DFT results

* LiSr(CN₂)(OCN) [Cmcm, No. 63]: r2SCAN B0 43 GPa
* V₂BrClF₄ [P2₁/m, No. 11]: r²SCAN+U+rVV10 B0 38 GPa
* FeIr₈ [I4/mmm, No. 139]: r2SCAN B0 343 GPa
* Li5Ni2Si2 [P-3m1]: r2SCAN B0 49 GPa
* HfNbN [P4/mmm]: PBEsol B0 234 GPa
* LiMgBeBC2 [Pmma]: r2SCAN B0 145 GPa
* Sb₂Se₅ [Ama2, No. 40]: r²SCAN+rVV10 B0 13 GPa
* KNaTiCl₆ [P2₁, No. 4]: r²SCAN+U+rVV10 B0 17 GPa
* MgHfO₂ [P6₃/mmc, No. 194]: PBEsol B0 192 GPa
* Li2PbSnBi6 [R3m]: r²SCAN+rVV10 B0 33 GPa
* In₂Se₃ [P3̄m1, No. 164]: r²SCAN+rVV10 B0 35 GPa [experiment: In2Se3 (beta' (monoclinic, layered), C2/m): bulk modulus 41.7 GPa (powder, synchrotron XRD in diamond anvil cell)]
* Th2SCl2 [R-3m]: r²SCAN+rVV10 B0 39 GPa
* CuTiO3 [Cc]: r²SCAN+U B0 174 GPa
* Sr4Ca2V5MoO18 [P4/mmm]: r2SCAN B0 192 GPa
* Li₁₆Cu₅Al₁₁ [F4̄3m, No. 216]: PBEsol B0 56 GPa
* Ca5Pb3Zr8O24 [R3]: r2SCAN B0 148 GPa
* SrCa₂Sn₃N₆ [P3̄m1, No. 164]: r²SCAN+rVV10 B0 156 GPa
* Gd₂O₃ [Pnma, No. 62]: r2SCAN B0 144 GPa [experiment: Gd2O3 (C-type cubic, Ia-3): bulk modulus 134 GPa (B0' fixed at 4)]
* ordered Cs₀.₇₅Rb₁.₂₅SHI [R3m, No. 160]: r²SCAN+rVV10 B0 13 GPa
* ordered In₀.₈Ga₀.₂N [Cmc2₁, No. 36]: r²SCAN+rVV10 B0 153 GPa
* Li₂BC₅ [Cmcm, No. 63]: r2SCAN B0 175 GPa
* In₁₆O₁₉F₅ [P1, No. 1]: r²SCAN+rVV10 B0 140 GPa
* Cs₄CaMg₂Br₄Cl₆ [Cmce, No. 64]: r2SCAN B0 15 GPa
* Mo3Te3I [R-3]: r2SCAN B0 37 GPa